{"formula": "trigonal Mg6SSeTe4", "sg": "P3m1", "case": "+1.12% shear strain between [0001] and [11-20]", "xc": "r²SCAN", "hole effective mass (harmonic mean over directions) [m_0]": 0.611, "E_strain [meV per atom]": 0.148, "shear stress [GPa]": 0.141}
{"formula": "tetragonal strontium orthostannate", "sg": "P42/ncm", "case": "+1.2% biaxial strain in the (001) plane", "xc": "GGA-PBEsol", "average electron effective mass [m_0]": 0.39}
{"formula": "tetragonal AuAlGeSe4", "sg": "I-4", "case": "on the lattice of AuAlSiSe4", "xc": "TASK", "average electron effective mass [m_0]": 0.21}
{"formula": "monoclinic BaHfBi2O8", "sg": "C2/m", "xc": "LAK", "average electron effective mass [m_0]": 0.34}
{"formula": "tetragonal Sc2PtCu2", "sg": "I4/mmm", "case": "-1.6% uniaxial strain along [110]", "xc": "r²SCAN", "mean ε_trans [%]": 0.443}
{"formula": "hexagonal phosphorus trifluoride", "sg": "P63", "case": "at 1 GPa", "xc": "MVS", "remark": "doubtful", "average electron effective mass [m_0]": 2.16}
{"formula": "Li2SnGeS4", "sg": "Cm", "case": "-0.5% biaxial strain in the (100) plane", "xc": "HSE", "cell volume per atom [Å3/atom]": 21.4}
{"formula": "UGe3", "sg": "Pm-3m", "xc": "HSE", "cell volume per atom [Å3/atom]": 17.9, "measured": "volume = 18.60 Å³/atom (diffraction)"}
{"formula": "orthorhombic TiCo4Ga3", "sg": "Pmmm", "case": "on the lattice of MnCo4Ga3", "xc": "r²SCAN", "density of electronic states g(E) within roughly 0.2 eV on either side of the Fermi level [states/eV per atom]": 0.435, "spin polarization ratio near the Fermi energy [%]": 25.88, "max. atomic spin moment m_s [μ_B]": 0.721}
{"formula": "Ag5PO4F2", "sg": "Amm2", "xc": "r²SCAN", "average electron effective mass [m_0]": 0.45}
{"formula": "monoclinic TiNiAl6", "sg": "C2", "case": "-1.6% uniaxial strain along [100]", "xc": "r²SCAN", "calculated E_g [eV]": 0.00}
{"formula": "orthorhombic Mn5Co", "sg": "Amm2", "xc": "v2-sregTM", "density of electronic states g(E) within roughly 0.2 eV on either side of the Fermi level [states/eV per atom]": 1.260}
{"formula": "tetragonal BeHgSiSe4", "sg": "I-4", "xc": "GGA-PBEsol", "remark": "doubtful", "low-frequency dielectric constant": 12.8}
{"formula": "rhombohedral InGa6Sb5As2", "sg": "R3m", "case": "+3% biaxial strain in the (0001) plane", "xc": "GGA-PBEsol", "cell volume per atom [Å3/atom]": 28.9}
{"formula": "orthorhombic Hf3TaAu8", "sg": "Immm", "xc": "HISS", "density of electronic states g(E) within roughly 0.4 eV on either side of the Fermi level [states/eV per atom]": 0.281}
{"formula": "orthorhombic ordered Ti2Zn0.5Cd0.5", "sg": "Pmmn", "xc": "MACE-MPA-0 (machine-learned potential)", "G_H [GPa]": 37.22, "Hill-averaged Young's modulus [GPa]": 99.58, "ν_VRH": 0.338, "longitudinal wave speed c_L in a polycrystal [km s⁻¹]": 5.062, "S-wave velocity of the polycrystalline material [km s⁻¹]": 2.506, "elastic Debye temperature θ_D [K]": 324.2}
{"formula": "rock-salt mercury selenide", "sg": "Fm-3m", "case": "at 1.5 GPa", "xc": "optB88-vdW", "cell volume per atom [Å3/atom]": 23.8, "measured": "HgSe (F-43m) at ambient pressure: volume = 28.15 Å³/atom (diffraction)"}
{"formula": "Y2NiPdAs2", "sg": "Pmc21", "case": "+1.6% uniaxial strain along [010]", "xc": "HSEsol", "density of electronic states g(E) within roughly 0.4 eV on either side of the Fermi level [states/eV per atom]": 0.249}
{"formula": "orthorhombic Sr2BiI", "sg": "Imma", "xc": "WC", "hole effective mass (harmonic mean over directions) [m_0]": 0.181}
{"formula": "tetragonal Cu2CoHfSe4", "sg": "I-42m", "xc": "vdW-DF-cx", "density of electronic states g(E) within roughly 0.2 eV on either side of the Fermi level [states/eV per atom]": 0.346, "spin polarization ratio near the Fermi energy [%]": -96.19, "max. atomic spin moment m_s [μ_B]": 2.102}
{"formula": "tetragonal Nb5CoZn4", "sg": "P4/mmm", "xc": "PET-OMat-S (machine-learned potential)", "ΔH_f [eV/atom]": -0.06}
{"formula": "rhombohedral Ti2Co3Ag2", "sg": "R3m", "xc": "GGA-PBEsol", "density of electronic states g(E) within roughly 0.2 eV on either side of the Fermi level [states/eV per atom]": 1.166, "max. atomic spin moment m_s [μ_B]": 1.808}
{"formula": "orthorhombic gallium vanadate", "sg": "Cmcm", "case": "-1.5% uniaxial strain along [100]", "xc": "HSE", "calculated E_g [eV]": 4.90}
{"formula": "tetragonal CoAuSn", "sg": "I4/mmm", "xc": "MACE-MPA-0 (machine-learned potential)", "remark": "without LO-TO splitting", "top zone-centre optical mode [1/cm]": 184}
{"formula": "rhombohedral Ti2GeN", "sg": "R-3m", "xc": "GGA-PBEsol", "elastic stiffness coefficient c13 [GPa]": 120.7, "elastic stiffness coefficient c33 [GPa]": 298.4, "elastic stiffness coefficient c44 [GPa]": 41.81, "ν_VRH": 0.359, "longitudinal wave speed c_L in a polycrystal [km s⁻¹]": 6.407, "S-wave velocity of the polycrystalline material [km s⁻¹]": 3.002}
{"formula": "Mn2Pt10AsP", "sg": "I4/mmm", "case": "spins alternating (101) planes", "xc": "HISS", "calculated E_g [eV]": 0.00}
{"formula": "tetragonal Ca2SnGeO6", "sg": "I4/m", "xc": "GW (G₀W₀@PBEsol)", "calculated direct gap E_g,dir [eV]": 3.988, "median energy of optical excitations [eV]": 10.84}
{"formula": "trigonal HfTaGaC", "sg": "P-3m1", "xc": "PET-MAD-S 1.6 (machine-learned potential)", "lowest zone-centre optic mode frequency (negative when imaginary) [1/cm]": 59.40}
{"formula": "GdRhGa", "sg": "C2/m", "xc": "PET-OMat-S (machine-learned potential)", "elastic Debye temperature θ_D [K]": 215.9}
{"formula": "Ag2HgGeO4", "sg": "Ama2", "xc": "MACE-MPA-0 (machine-learned potential)", "ΔH_f [eV/atom]": -0.81}
{"formula": "orthorhombic MgVO3", "sg": "Cmcm", "xc": "rSCAN", "max. atomic spin moment m_s [μ_B]": 1.019, "median energy of optical excitations [eV]": 7.261}
{"formula": "cubic STO", "xc": "rigid-ion Morse (force field)", "cell volume per atom [Å3/atom]": 12.1, "measured": "volume = 11.85 Å³/atom (diffraction)"}